DFT results

Task: estimate the MACE-MPA-0 (machine-learned potential) result for Cs2NaInF6 [No. 225].
Answer: volume 18.6 Å3/atom
When it is measured, the volume is 17.65 Å³/atom (diffraction).

Q: What does DFT (r2SCAN) give for Fe5Pt4Ni [Pmmm] (+1.2% biaxial strain in the (001) plane)?
A: The volume is 13.6 Å3/atom.